Calculated properties

cubic copper(I) fluoride (No. 225) by PBEsol => mass density 6.101 g/cm3, average nearest-neighbour interatomic distance 2.240 Å, lattice parameter along the a axis 4.479 Å, mean bond length between the Cu site and its 6 nearest neighbours 2.240 Å
rhombohedral Ca2SSe (No. 166) by PBEsol => mass density 3.328 g/cm3, average nearest-neighbour interatomic distance 2.869 Å, lattice parameter along the a axis 4.069 Å, cell parameter along the c axis 39.91 Å, mean bond length between the Ca site and its 6 nearest neighbours 2.879 Å
Y4Te3 (R-3m) by r²SCAN+rVV10 => mass density 5.776 g/cm3, average nearest-neighbour interatomic distance 3.053 Å, lattice parameter along the a axis 4.172 Å, cell parameter along the c axis 42.25 Å, mean radius of the first coordination shell around the yttrium site 3.064 Å
orthorhombic SnSi2O6 (No. 21) by PBEsol => mass density 3.081 g/cm3, average nearest-neighbour interatomic distance 1.653 Å, lattice parameter along the a axis 5.217 Å, length of lattice vector b 9.535 Å, cell parameter along the c axis 5.869 Å, mean bond length between the Sn site and its 4 nearest neighbours 1.929 Å
rhombohedral InScO3 (No. 161) by PBE => mass density 5.490 g/cm3, average nearest-neighbour interatomic distance 2.091 Å, lattice parameter along the a axis 5.459 Å, cell parameter along the c axis 14.61 Å, mean bond length between the Sc site and its 6 nearest neighbours 2.147 Å
Cu2AlSe2 (I4/mmm) by PBEsol => mass density 6.022 g/cm3, average nearest-neighbour interatomic distance 2.588 Å, lattice parameter along the a axis 3.590 Å, cell parameter along the c axis 13.36 Å, mean bond length between the Al site and its 8 nearest neighbours 3.014 Å
B1 cadmium sulphide by PBE => mass density 5.811 g/cm3, average nearest-neighbour interatomic distance 2.743 Å, lattice parameter along the a axis 5.487 Å, mean bond length between the Cd site and its 6 nearest neighbours 2.743 Å [experimental value: a = 5.464 Å (powder); CdS (hexagonal, P63mc): density 4.8 g/cm³]
tetragonal gold(I) chloride (No. 138) by PBE+D3(BJ) => mass density 7.841 g/cm3, lattice parameter along the a axis 4.278 Å [experimental value: AuCl (I41/amd): density 7.8 g/cm³ (293 K, pycnometry)]
trigonal Mn2SbBr (No. 156) by rVV10 => mass density 5.127 g/cm3, average nearest-neighbour interatomic distance 2.650 Å, lattice parameter along the a axis 4.017 Å, cell parameter along the c axis 7.220 Å, mean bond length between the Sb site and its 4 nearest neighbours 2.670 Å
tetragonal tellurium disulfide (No. 96) by PBE => mass density 3.752 g/cm3, average nearest-neighbour interatomic distance 2.415 Å, lattice parameter along the a axis 6.201 Å, cell parameter along the c axis 8.827 Å, mean radius of the first coordination shell around the sulfur site 2.415 Å
perovskite-type rubidium niobate (No. 38) by r²SCAN => mass density 5.455 g/cm3, average nearest-neighbour interatomic distance 2.077 Å, lattice parameter along the a axis 3.985 Å, length of lattice vector b 5.861 Å, cell parameter along the c axis 5.901 Å, mean bond length between the Rb site and its 12 nearest neighbours 2.903 Å [experimental value: a = 3.991, b = 5.822, c = 5.864 Å (300 K, diffraction, on the paper's own axes)]
rhombohedral AgInCl4 (No. 166) by PBE+D3(BJ) => mass density 4.304 g/cm3, average nearest-neighbour interatomic distance 2.472 Å, lattice parameter along the a axis 5.106 Å, cell parameter along the c axis 18.69 Å, mean bond length between the Ag site and its 2 nearest neighbours 2.588 Å
hexagonal tin monosulfide (No. 194) by rVV10 => mass density 4.814 g/cm3, average nearest-neighbour interatomic distance 2.970 Å, lattice parameter along the a axis 4.049 Å, cell parameter along the c axis 7.326 Å, shortest interatomic distance involving Sn 2.970 Å [experimental value: SnS (orthorhombic, Pnma): density 5.22 g/cm³ (298 K)]
Cu2ZnSiTe4 (I-4) by PBEsol => mass density 5.850 g/cm3, average nearest-neighbour interatomic distance 2.546 Å, lattice parameter along the a axis 5.934 Å, cell parameter along the c axis 11.79 Å, mean bond length between the Te site and its 4 nearest neighbours 2.564 Å [experimental value: Cu2ZnSiTe4 (stannite, I-42m): density 5.77 g/cm³ (300 K, X-ray)]
Y2RuFeSi2 (P-4m2) by PBEsol => mass density 6.025 g/cm3, average nearest-neighbour interatomic distance 2.548 Å, lattice parameter along the a axis 4.079 Å, cell parameter along the c axis 6.476 Å, mean bond length between the Y site and its 10 nearest neighbours 3.014 Å
Li2SbOF5 (P31) by PBE => mass density 3.929 g/cm3, average nearest-neighbour interatomic distance 1.940 Å, lattice parameter along the a axis 5.101 Å, cell parameter along the c axis 13.88 Å, mean bond length between the Sb site and its 6 nearest neighbours 1.966 Å